Q: What does MS1 give for RbIBr2 [R-3m] (+2.4% uniaxial strain along [0001], other dimensions held)?
A: The computed smallest direct gap is 2.578 eV.

Q: What does r2SCAN+rVV10 give for CrAsS4 [C2/m] (started as C2/m (form 1))?
A: The largest spin moment on one atom is 2.820 μB.

Q: What does r2SCAN meta-GGA give for SrCu2O2 [I41/amd] (+1.5% biaxial strain in the (100) plane)?
A: The lattice constant c is 9.990 Å, the density is 5.506 g/cm³, the mean distance to the nearest neighbour is 1.976 Å, the shortest distance from O to its first shell of neighbours is 1.844 Å, the longest distance from O to its first shell of neighbours is 1.853 Å and the strain normal to the (100) plane is -1.452 %.
When unstrained SrCu2O2 (I41/amd) is measured, a = 5.48, c = 9.82 Å and the density is 5.51 g/cm³ (single crystal, direct density measurement).

Q: What does GAM give for orthorhombic Ga2PN [#26]?
A: The volume is 16.2 Å³ per atom.

Q: What does r2SCAN meta-GGA give for hexagonal vanadium germanide (V5Ge3) [#193] (remark: doubtful)?
A: The density of states within about 0.4 eV of the Fermi level is 0.693 states/eV per atom, the spin polarisation near the Fermi level is 13.70 % and the largest spin moment on one atom is 1.117 μB.

Q: What does DFT-LDA give for tetragonal ordered Ba0.5Sr0.5Se0.75Te0.25 [#139]?
A: The hole mass (harmonic mean over directions) is 0.386 m_e.

Task: estimate the DFT-LDA result for cubic CuHf intermetallic [#221].
Answer: density of states within about 0.2 eV of the Fermi level 1.340 states/eV per atom, mean Fermi velocity 2.823 10⁵ m/s and largest spin moment on one atom 0.000 μB

Q: What does r2SCAN meta-GGA give for trigonal rubidium cadmium indium chloride (RbCdInCl6) [#149]?
A: The bulk modulus is 17 GPa.

Q: What does PET-OMAD-S (machine-learned potential) give for hexagonal Mg4IrPtAl2 intermetallic [#187]?
A: The bulk modulus is 94 GPa.

Q: What does DFT (PBEsol) give for trigonal Zn3In3Si2TaO14 [#150]?
A: The mean electron effective mass is 0.31 electron masses.

Task: estimate the HSE06+D3 result for triclinic C6H4ClNO2 [#2] (at 1.5 GPa).
Answer: longest distance from C to its first shell of neighbours 1.470 Å and change in volume -9.026 %

Task: estimate the HSE06 hybrid DFT result for tetragonal BaCa2GaO4F [#140] (-3% biaxial strain in the (001) plane).
Answer: lattice constant a 6.458 Å, lattice constant c 11.31 Å, density 5.215 g/cm³, mean distance to the nearest neighbour 2.116 Å, shortest distance from Ba to its first shell of neighbours 2.781 Å and longest distance from Ba to its first shell of neighbours 2.827 Å

Q: What does r2SCAN+rVV10 give for LiMgSeH [R-3m]?
A: The mean electron effective mass is 0.59 electron masses.

Task: estimate the r2SCAN-L result for monoclinic BaAg2TiSSe3 [#8].
Answer: volume 26.5 Å³ per atom

Q: What does MS-B86bl give for cubic vanadium gallium carbide (V3GaC) [#221] (remark: doubtful)?
A: The volume is 12.6 Å³ per atom.

Task: estimate the HSE06 hybrid DFT result for tetragonal sodium cadmium indium sulfide (NaCd2InS4) [#121].
Answer: formation energy -0.85 eV per atom